Crystal	Symmetry	System	lab value	Method	Result
Sc2O	I41/amd	-	-	r2SCAN meta-GGA	minimum over directions of the r2SCAN phonon-limited resistivity ρ at 300 K 40.18 uOhm cm; resistivity ratio of the least conductive to the most conductive direction at the r2SCAN level 1.58; phonon-limited resistivity at 77 K from the Ziman formula (r2SCAN) 4.89 uOhm cm; phonon-limited (1/ρ)(dρ/dT) at T = 300 K from r2SCAN 0.41 % per K; r2SCAN Drude scattering time τ at 300 K 13.7 fs; intraband plasma energy at the r2SCAN level 2.59 eV
Li3Sn2	I4/mmm, no. 139	wavelength: 800, thickness: 10	-	PBEsol, for the best-conducting or the mean polarisation	lowest plasmon energy (best-conducting or mean polarization) 12.36 eV
TlInO2	R-3m	-	-	r2SCAN meta-GGA	splitting between the top two valence bands at the VBM 1.02 eV; smallest vertical gap to the next band up among states near the conduction band edge 4.91 eV; smallest separation ΔE_min to the next band for near-edge hole states 0.89 eV; magnitude of the exchange splitting of the conduction band edge 0.00 eV; abs(E_v↑ − E_v↓) 0.00 eV
Si2TeO7	P-1, no. 2	-	-	r2SCAN+rVV10	mass density 3.84 g cm⁻³; energy relative to competing phases 40 meV/atom; cohesive energy of the solid 5.41 eV/atom
KIO3	Cm	-	KIO3 (P1): volume 17.76 Å³/atom (diffraction)	r2SCAN meta-GGA	average volume per atom 17.8 A^3/atom
Ba5CaC12O12N12	P-1	-	-	r2SCAN+rVV10	net magnetic moment μ 0.00 μ_B/atom
As2Xe	P63/mmc, no. 194	-	-	r2SCAN+D4	mass density 4.56 g cm⁻³; energy relative to competing phases 107 meV/atom
SrPbCl4	Pmn21, no. 31	-	-	r2SCAN meta-GGA	high-frequency dielectric constant 3.86